Simulation summary

We ran r²SCAN on SnZnO2 [P-6m2] and found that its average DOS within approximately ±0.2 eV of the Fermi level is 0.175 states/eV per atom and its mean carrier speed at the Fermi energy is 5.313 10⁵ m/s.
We ran r2SCAN+rVV10 on SnPtS4 [P-3m1, #164] (constrained to the SnPtSe4 lattice) and found that its theoretical E_g (direct) is 1.255 eV.
We ran PET-OMat-S (machine-learned potential) on NiCu3Al4 [Pmmm, #47] (uniaxial strain ε = +1.2% along [100]) and found that its volume per atom is 12.9 Å³/atom.
We ran PET-MAD-S 1.6 (machine-learned potential) on Hf2Ag [I4/mmm, #139] (remark: without LO-TO splitting) and found that its ω_max(Γ) is 154 1/cm.
When Cr3SnO8 [C2/m] is calculated with GGA-PBEsol, the volume per atom is 10.0 Å³/atom.
We ran GGA-PBE on Pt4Pd [R-3m, #166] and found that its unit-cell parameter a is 2.797 Å, its c is 34.38 Å, its theoretical density is 18.97 g/cm³, its mean nearest-neighbour distance is 2.792 Å, its d_min(Pd–first shell) is 2.789 Å and its largest Pd–ligand distance in the first coordination shell is 2.797 Å.
We ran r²SCAN on cubic spinel CdIn2O4 and found that its volume per atom is 14.0 Å³/atom. In experiments on CdIn2O4 (Fd-3m), the volume is 13.75 Å³/atom (diffraction).
We ran PET-OMat-S (machine-learned potential) on GeSiN2O [Cm, #8] (-0.5% (001) biaxial strain) and found that its volume per atom is 13.1 Å³/atom.